Simulation summary

GGA-PBEsol gives monoclinic ordered HfTa0.5Nb0.5C2 (C2/m) ((001) biaxial strain, ε = +3%) a calculated E_g of 0.00 eV.
Experiment gives BiS2 (C2/m) an optical gap of 1.1 eV (at an unstated temperature, by UV-Vis-NIR spectroscopy). HSE06@PBE gives monoclinic BiS2 (C2/m) a calculated E_g of 1.58 eV.
optB88-vdW gives monoclinic ordered Si0.3Ge0.7 (Cm) a calculated E_g of 0.39 eV.
GGA-PBEsol predicts that trigonal Hg3Zn3SSe5 (P3m1) has a calculated E_g of 0.00 eV.
Measurements on BN (h-BN, P63/mmc) find a band gap of 5.97 eV (approximate). HSE06@PBE predicts that wurtzite BN has a calculated E_g of 6.55 eV.
As measured, PbTe (Fm-3m) has a band gap of 0.31 eV (rock salt, 300 K). PBEsol0 predicts that B1 PbTe has a calculated E_g of 1.50 eV.
GGA-PBEsol predicts that orthorhombic ZrP2S6 (Fdd2) ((100) biaxial strain, ε = -2.4%) has a calculated E_g of 2.07 eV.
When unstrained ZrO2 (tetragonal, P42/nmc) is measured, the band gap is 5.8 eV. HSE06@PBE predicts that ZrO2 (P42/nmc) (-0.5% biaxial strain in the (001) plane) has a calculated E_g of 6.12 eV.